First-principles data

compound; symmetry; case; method; result; measured
Hf3N4; Pnma; -; r²SCAN+rVV10; computed least direct gap 0.23 eV; Hf3N4 (cubic (c-Hf3N4), I-43d): band gap = 1.8 eV
Sr3Rb2I8; R-3m; -; r²SCAN; computed band gap 4.62 eV; -
MgBe2P2; P-3m1; (0001) surface; r²SCAN; surface energy 0.58 J/m²; -
MnCoBi2O6; C2/c; -; r²SCAN+U; "density 8.74 g/cm³; energy above competing phases 22 meV/atom"; -
Al2Fe3Si3; P-1; -; derived from the RPA on the volume (on r²SCAN's orbitals); density by the RPA 5.121 g/cm³; -
CaCoB; P4/nmm; -; r²SCAN+rVV10; energy of formation -0.30 eV per atom; -
Fe4Ni; C2/m; -; GGA-PBEsol; net moment 0.00 μB per atom; Fe0.8Ni0.2 (alloy): saturation moment per atom = 2.22 μB
spinel Ti2CuS4; -; -; r²SCAN; volume 17.8 Å³ per atom; volume = 17.89 Å³/atom (293 K, diffraction)
MoCoAs; Pnma; -; r²SCAN; "density 9.58 g/cm³; energy above competing phases 94 meV/atom; cohesive energy 4.53 eV/atom; states at Fermi level 0.27 per eV per atom"; -
Co2P3O10; P-1; -; r²SCAN+U+rVV10; volume 12.3 Å³ per atom; -
NiCoCaSi2; I-4m2; -; anisotropic Eliashberg theory in PBEsol; superconducting temperature by anisotropic Eliashberg theory 0.0 K; -
Cd2Si2Sb3P; C2; (210) face; r²SCAN; surface energy 0.56 J/m²; -
HfFeGe; P-62m; -; r²SCAN; "shear modulus 85 GPa; Young's modulus 213 GPa"; -
MnB4; Pnnm; -; r²SCAN; "density 4.53 g/cm³; energy above competing phases -34 meV/atom; cohesive energy 5.83 eV/atom; states at Fermi level 0.05 per eV per atom"; MnB4 (C2/m): density = 4.45 g/cm³ (X-ray density)
V4RbO8; C2/m; start: HSE06; G₀W₀@HSE06; "band gap by G0W0 from HSE06 1.53 eV; least direct gap within one spin by G0W0 from HSE06 1.64 eV; splitting of the conduction edge between the spins by G0W0 from HSE06 0.62 eV; splitting of the valence edge between the spins by G0W0 from HSE06 2.60 eV"; -
NaCl-type MnN; -; -; r²SCAN; energy of formation -0.59 eV per atom; -
h-MnYO3; P63cm; -; r²SCAN; "shear modulus 77 GPa; Young's modulus 201 GPa"; -
GeVF5; C2/c; -; r²SCAN+U; volume 14.1 Å³ per atom; -
Be3Co; I4/mmm; (213) face; r²SCAN; work function 4.63 eV; -
SiAs4Te8; F-43m; -; HSE; computed least direct gap 1.34 eV; -
Ba3As2O8; R-3m; -; AFQMC on cohesion (against r²SCAN); correction by AFQMC to the cohesive energy 0.00 eV per atom; -
Sc2Th; R-3m; (01-15) face; r²SCAN; surface energy 1.22 J/m²; -
Mn2Sr3O7; I4/mmm; (001) face; r²SCAN; ionization potential 3.63 eV; -
AgIn2SbTe2; I-4m2; (001) surface; r²SCAN+rVV10; surface energy 0.30 J/m²; -
GeSeS; I212121; -; HSE; "computed least direct gap 2.99 eV; computed band gap with spin-orbit coupling 2.84 eV"; -
RuWTa2; Fm-3m; (331) face; r²SCAN; work function 4.38 eV; -
beta-Li3TaO4; C2/c; -; r²SCAN; "density 5.93 g/cm³; energy above competing phases -26 meV/atom; cohesive energy 5.72 eV/atom"; -
Ga3Fe7; C2/m; -; r²SCAN; "density 8.06 g/cm³; energy above competing phases 18 meV/atom; cohesive energy 4.22 eV/atom; states at Fermi level 0.42 per eV per atom"; -
ScCuBaS3; Cmcm; -; r²SCAN; "shear modulus 39 GPa; Young's modulus 98 GPa"; -
Cr2Rh3; I4/mmm; -; PBEsol+DMFT at 600 K with a fixed double counting, paramagnetic; "paramagnet's gap by DMFT 0.0 eV; mass enhancement by DMFT 2.00; electronic heat capacity coefficient γ by DMFT, per formula unit 23.7 mJ/(mol K²); largest instantaneous local moment along one axis by DMFT 2.52 μB; paramagnet's largest lasting local moment along one axis by DMFT 1.30 μB"; -
palmierite-type Nb2Ba3O8; R-3m; (11-23) face; r²SCAN; surface energy 0.66 J/m²; -
Al2Ca5Sb6; Pbam; -; r²SCAN+rVV10; "density 4.35 g/cm³; energy above competing phases -20 meV/atom; cohesive energy 3.66 eV/atom"; density = 4.26 g/cm³ (Ca5Ga2As6 type, single crystal, directly measured density, not X-ray)